1. Sr3HfTi2O9 in P-3m1, no. 164: r2SCAN enthalpy of formation -3.57 eV per atom
2. RbCaInP2 in P-4m2, -2.4% biaxial strain in the (001) plane: r2SCAN+D3(BJ) computed Eg^dir 1.448 eV
3. caesium auride in Pm-3m, no. 221, uniaxial ε_[111] = -2.25%, ε⊥ = 0: LDA (remark: without LO-TO splitting) highest optical phonon frequency at Γ 77 cm⁻¹
4. Ca2FeI6 in Fm-3m, no. 225, at the lattice parameters of Sr2FeI6: LDA computed VBM–CBM gap 0.00 eV
5. Ga5AlN4P2 in Cm, no. 8, under biaxial strain of +1% in the (001) plane: MACE-MPA-0 (machine-learned potential) cell volume per atom 14.4 Å³ per atom
6. Mo2SSe2Te in P3m1, P3m1 order with 4% unlike pairs: HSE03 computed VBM–CBM gap 0.46 eV
7. Ga4AlAs3Sb2 in Cm, no. 8, under biaxial strain of +0.8% in the (001) plane: PBE maximum first-shell bond length around aluminum 2.687 Å, ε⊥ (normal to the (001) plane) -0.541 %
8. antimony telluride iodide in P21/c, no. 14: optB88-vdW computed Eg^dir 0.872 eV
9. Hg2SSe in P-4m2, no. 115, at the lattice parameters of Cd2SSe: PET-MAD-S 1.6 (machine-learned potential) (remark: without LO-TO splitting) highest optical phonon frequency at Γ 232 cm⁻¹
10. BaPbTi2O6 in Pmm2, no. 25, shear strain of +4.5% between the [001] and [010] directions: SCAN computed Eg^dir 2.627 eV
11. Fe3Ni2 in C2/m, no. 12, biaxially strained by +2.4% in the (100) plane, cell otherwise fixed: PBEsol mean nearest-neighbor separation 2.406 Å, minimum distance from Ni to its nearest neighbors 2.378 Å, maximum first-shell bond length around nickel 2.954 Å
12. barium monosilicide in Cmcm, no. 63: PBEsol crystallographic density Dx 4.573 g/cm3, mean nearest-neighbor separation 2.908 Å, length of lattice vector a 4.939 Å, lattice parameter b 11.94 Å, cell parameter along the c axis 4.075 Å, average nearest-neighbor distance at the 15-coordinate Ba site 3.758 Å [measured: density 4.433 g/cm³ (X-ray), a = 5.028, b = 11.929, c = 4.131 Å (diffraction, on the paper's own axes)]